Simulation summary

Compound, Space group, Case, Theory, Result, measured
TiTaS3Te, P3m1, -, r2SCAN meta-GGA, DOS within ~0.2 eV of E_F 0.674 states/eV per atom, -
ScCd2VO6, Cmc21, -, PBE+U, atomic volume 13.7 Å^3/atom, -
NiPd, P-6m2, ε_biax = -1.5% in the (10-10) plane, CHGNet 0.3.0 (machine-learned potential), energy relative to the unstrained structure 4.384 meV atom⁻¹; mean in-plane stress σ_∥ (positive = tensile) -3.485 GPa, -
ZnSnO3, R3c, -2.4% biaxial strain in the (0001) plane, DFT (PBE), a 5.221 Å; cell parameter along the c axis 14.55 Å; ρ 6.732 g/cm^3; average distance from each atom to its closest neighbor 2.012 Å; shortest O–neighbor distance in the first coordination shell 2.002 Å; maximum first-shell bond length around oxygen 2.316 Å, "unstrained ZnSnO3 (R3c): a = 5.262, c = 14.003 Å (powder)"